Calculated properties

Calculations on Zr₆CN₅ [C2/m] with PET-MAD-S 1.6 (machine-learned potential) yield a mean atomic volume of 12.3 Å³/atom.
Calculations on SnSi₄C₂Ge₃ [Cm] (uniaxially strained by +2% along [001], zero transverse strain) with DFT-PBE yield a mean nearest-neighbour distance of 2.121 Å, a shortest Sn–neighbor distance in the first coordination shell of 2.255 Å and a maximum first-shell bond length around tin of 2.255 Å.
With DFT-r2SCAN, we obtain for HfSiCSn [P3m1] a calculated bandgap of 0.00 eV.
With EAM (force field), we obtain for Ag2PdAl [P3m1] (at 2.5 GPa) (remark: doubtful: it relaxed to a cell whose proportions differ from the given one's by over 8%) a mean atomic volume of 16.1 Å³/atom.
Calculations on Zn₂GeP₂Cl₂ [C2] with DFT-PBE yield a mean atomic volume of 24.5 Å³/atom.
With PET-OMAD-S (machine-learned potential), we obtain for rhombohedral boron subnitride B₁₃N₂ (8 GPa) a mean atomic volume of 6.9 Å³/atom. In experiments on B13N2 (R-3m) at ambient pressure, the volume is 7.00 Å³/atom (297 K, diffraction).
With MACE-MPA-0 (machine-learned potential), we obtain for rock salt lead selenide (+0.5% (111) biaxial strain) a ΔE vs. the undeformed cell of 0.281 meV per atom and a mean in-plane stress σ_∥ (positive = tensile) of 0.297 GPa.
Calculations on HfTi₂VO₈ [Pmmm] with DFT-PBE yield a lowest Γ-point phonon frequency excluding acoustic modes (imaginary reported as negative) of -248.7 cm⁻¹.